Computed values

[PBE+U] sidorenkite (MnNa3CPO7), +1% uniaxial strain parallel to [001]: magnetization M = 0.38 Bohr magnetons per atom
[DFT (LDA)] Pb5S3Te2 [I4/mmm], -0.75% equibiaxial strain in (110): average volume per atom = 27.8 Å³ per atom
[DFT-PBEsol] BaZrPI [R3m], -0.8% biaxial strain in the (10-10) plane (remark: doubtful): density of states N(E) averaged over approximately E_F ± 0.2 eV = 0.368 states/eV per atom
[DFT-PBE] C [Fd-3m], -0.5% biaxial strain in the (001) plane: frequency of the lowest Γ-point optical mode (negative values denote imaginary frequencies) = 1300 cm^-1, direction-averaged optical dielectric constant = 5.843, n_avg (long-wavelength limit, mean over directions) = 2.417, linear birefringence (e-ray index minus o-ray index) = 0.015 [observed: unstrained C (diamond, Fd-3m): electronic permittivity = 5.7 (square of refractive index), refractive index = 2.42 (average index); unstrained C (graphite, P63/mmc): size of the birefringence = 0.5 (single crystal)]
[DFT-PBE] TiSSe, free-standing 2D crystal, same cell size and shape as SnSSe: electron affinity (EA) = 5.33 eV
[HSEsol] α-TiNBr, biaxially strained by +1.5% in the (001) plane, cell otherwise fixed: computed bandgap energy = 1.40 eV
[DFT-PBE] tetragonal scheelite KO4I (remark: without LO-TO splitting): maximum zone-center phonon frequency (no LO-TO splitting) = 809 cm^-1
[DFT-PBEsol] titanium tungsten nitride TiWN2 [P-6m2]: formation enthalpy = -1.11 eV atom⁻¹
[WC] AlGa4As2Sb3 [R3m] (remark: doubtful): density of states N(E) averaged over approximately E_F ± 0.2 eV = 0.031 states/eV per atom
[DFT-PBE] chalcopyrite GaAgSe2 [I-42d], -3.6% equibiaxial strain in (001): average volume per atom = 25.2 Å³ per atom [observed: unstrained GaAgSe2 (I-42d): volume = 24.26 Å³/atom (diffraction)]
[PBE+D3(BJ)] VCl2 [C2/m]: magnetization M = 0.00 Bohr magnetons per atom
[GLLB-SC] KAlSiO4 [P31c], -2% biaxial strain in the (0001) plane (remark: doubtful): directionally averaged hole effective mass (harmonic mean) = 2.291 m₀
[PBE+D3(BJ)] AlB3N4 [Pmm2], at 3 GPa: maximum distance from B to its first-shell neighbors = 1.575 Å, (V − V_0)/V_0 = -7.366 %
[SCAN] Au: density of states N(E) averaged over approximately E_F ± 0.2 eV = 0.274 states/eV per atom, average v_F = 13.90 10⁵ m/s
[PET-MAD-S 1.6 (machine-learned potential)] Sb4GaN5 [R3m] (remark: doubtful: it relaxed to a cell whose proportions differ from the given one's by over 8%; without LO-TO splitting): maximum zone-center phonon frequency (no LO-TO splitting) = 660 cm^-1
[DFT-PBEsol] indium gallium aluminum nitride InGaAl2N4 [P1]: ρ = 5.179 g/cm³, mean nearest-neighbor separation = 1.931 Å, a-axis lattice constant = 5.567 Å, b lattice parameter = 5.567 Å, cell parameter along the c axis = 6.468 Å
[MACE-MPA-0 (machine-learned potential)] gallium scandium nitride GaScN2 [P3m1] (remark: without LO-TO splitting): maximum zone-center phonon frequency (no LO-TO splitting) = 509 cm^-1
[DFT-PBEsol] barium zirconium titanium oxide Ba2ZrTiO6 [Amm2], biaxially strained by +3% in the (001) plane, cell otherwise fixed: computed minimum direct energy gap = 3.022 eV
[DFT-PBE] AlAgCu2 intermetallic [P2/m]: average volume per atom = 14.3 Å³ per atom
[HSEsol] TaSbO5 [I4mm]: computed bandgap energy = 3.43 eV
[DFT-PBE] L10 ZnPt [P4/mmm]: θ_D from elastic constants = 284.8 K
[SevenNet-l3i5 (machine-learned potential)] scandium gallium nitride ScGa3N4 [Pm-3m], +1% equibiaxial strain in (110): frequency of the lowest Γ-point optical mode (negative values denote imaginary frequencies) = -114.7 cm^-1
[GFN1-xTB (tight binding)] Ga4NP3 [P-4m2], shear strain of +6.75% between the [100] and [001] directions (remark: without LO-TO splitting): maximum zone-center phonon frequency (no LO-TO splitting) = 390 cm^-1
[PET-OMat-S (machine-learned potential)] NaVP2S7 [C2] (remark: without LO-TO splitting): maximum zone-center phonon frequency (no LO-TO splitting) = 565 cm^-1
[DFT-r2SCAN] wurtzite BeO, -0.5% equibiaxial strain in (0001): average volume per atom = 6.9 Å³ per atom [observed: unstrained BeO (P63mc): volume = 6.90 Å³/atom (diffraction)]
[DFT-HSE06] WSTe, free-standing 2D crystal (remark: doubtful): ionization potential (IP) = 3.96 eV
[DFT-PBE] In2SeS [Pmn21], -1.6% equibiaxial strain in (001): directionally averaged hole effective mass (harmonic mean) = 0.562 m₀, strain energy E_s = 1.833 meV/atom, ⟨σ_∥⟩ (tension positive) = -0.665 GPa
[mBJ] magnesium zinc zirconium oxide MgZnZr2O6 [R3]: directionally averaged hole effective mass (harmonic mean) = 2.291 m₀
[PBEsol+D3(BJ)] MoSTe, free-standing 2D crystal, uniaxially strained by -2% along a shortest lattice vector (remark: doubtful): average electron effective mass = 0.60 m₀
[PBE+U] lanthanum manganese fluoride LaMnF7 [P21]: formation enthalpy = -3.42 eV atom⁻¹
[DFT-PBEsol] NiAu intermetallic [C2/m], -1% equibiaxial strain in (100): density of states N(E) averaged over approximately E_F ± 0.2 eV = 1.183 states/eV per atom, spin polarization near E_F = -57.10 %, maximum local spin moment = 0.331 μB, ⟨σ_∥⟩ (tension positive) = -3.025 GPa
[mBJ] indium gallium nitride InGaN2 [P3m1]: computed minimum direct energy gap = 1.437 eV [observed: In0.5Ga0.5N (alloy, wurtzite, P63mc): band gap = 1.75 eV (film, 295 K, optical absorption)]